Computed values

Crystal & Symmetry & System & Functional & Remark & Highest optical phonon frequency at Γ [cm-1] & measured \\
\hline
NOTa & C2/m & -1.6% biaxial strain in the (001) plane & DFT-PBEsol & without LO-TO splitting & 986 & unstrained NOTa (P21/c): highest zone-centre phonon 835 cm⁻¹ (powder, Raman at ambient conditions) \\
CuSnZr & P6$_3$mc & - & DFT-HSE06 & without LO-TO splitting & 214 & - \\
Ge$_3$Si & R$\bar{3}$m & - & DFT-PBEsol & without LO-TO splitting & 461 & - \\
As$_2$K$_3$Na$_6$P & Immm & - & HSE03 & without LO-TO splitting & 206 & - \\
NiPd$_4$ & I4/mmm & +1% uniaxial strain along [110] & DFT-PBEsol & without LO-TO splitting & 246 & - \\
SrMgS2O8 & R-3 & +1.5% biaxial strain in the (0001) plane & MACE-MPA-0 (machine-learned potential) & without LO-TO splitting & 1106 & - \\
Al$_3$Co$_2$Mn & P4/mmm & - & PET-OMat-S (machine-learned potential) & without LO-TO splitting & 389 & - \\
AlCu$_2$Pd & F$\bar{4}$3m & - & DFT-r2SCAN & without LO-TO splitting & 283 & - \\
AuLaMgP$_2$ & P3m1 & - & DFT (LDA) & without LO-TO splitting & 336 & - \\
Ba$_2$CrMgO$_6$ & Fm$\bar{3}$m & - & PET-MAD-S 1.6 (machine-learned potential) & without LO-TO splitting & 717 & - \\
Rh$_{10}$ScZr & C2/m & -1.5% uniaxial strain along [100] & PET-OMAD-S (machine-learned potential) & without LO-TO splitting & 261 & - \\
Nb$_2$Sn & Cmmm & - & HISS+SOC & without LO-TO splitting & 264 & - \\
MoSnW & I4/mmm & - & DFT-HSE06 & without LO-TO splitting & 261 & - \\
As$_4$MgSn$_2$Zn & Pc & on the lattice of MgZnGe2As4 & DFT-r2SCAN & without LO-TO splitting & 355 & - \\
BeCu$_2$S$_3$SeSn & P1 & at 10 GPa & DFT-HSE06 & without LO-TO splitting & 616 & - \\
LaYCu2O4 & P-3m1 & - & r²SCAN+D3(BJ) & without LO-TO splitting & 728 & - \\
Cd$_3$Mn$_2$SeTe$_4$ & I$\bar{4}$m2 & on the lattice of Cd3Zn2SeTe4 & DFT-PBEsol & without LO-TO splitting & 216 & - \\
Ba$_4$Mg & I4/m & - & DFT-PBEsol & without LO-TO splitting & 160 & - \\
Cl$_2$Cs & I4/mmm & -1.5% uniaxial strain along [100] & DFT-r2SCAN & without LO-TO splitting & 340 & - \\
PtRuTi & P6$_3$/mmc & - & PET-OMAD-S (machine-learned potential) & without LO-TO splitting & 264 & - \\
pyrite-type RuS2 & Pa-3 & at 6 GPa & DFT-PBEsol & without LO-TO splitting & 456 & - \\
Cr3Si-type PtV$_3$ & - & +1.6% biaxial strain in the (001) plane & DFT-HSE06 & without LO-TO splitting & 289 & - \\
Ag$_2$CaS$_4$Si & I222 & - & DFT-PBEsol & without LO-TO splitting & 504 & - \\
As$_3$In$_5$P$_2$ & Cm & at 1.5 GPa & PET-OMAD-S (machine-learned potential) & without LO-TO splitting & 325 & - \\
Ag2In & Cmcm & -0.75% biaxial strain in the (001) plane & DFT-r2SCAN & doubtful: the k-mesh, or the interpolation on it, may be too coarse; without LO-TO splitting & 159 & - \\
Al$_4$CoIr$_2$ & R$\bar{3}$m & - & DFT-r2SCAN & without LO-TO splitting & 370 & - \\
YAl3N4 & R3m & - & r²SCAN+D3(BJ) & without LO-TO splitting & 844 & - \\
rhombohedral graphite (carbon) & R$\bar{3}$m & - & r²SCAN+rVV10 & without LO-TO splitting & 1588 & C (diamond, Fd-3m): highest zone-centre phonon 1332 cm⁻¹ (single crystal, T2g, Raman) \\
tetragonal TiTlAuAg2Te4 & P-42m & - & DFT-HSE06 & without LO-TO splitting & 270 & - \\
Mg3GeO & Pm-3m & - & WC & without LO-TO splitting & 419 & - \\
NbPdTi$_2$ & Fm$\bar{3}$m & - & DFT-HSE06 & without LO-TO splitting & 233 & - \\
Rh$_2$SnY & I4/mmm & - & DFT-PBEsol & without LO-TO splitting & 213 & - \\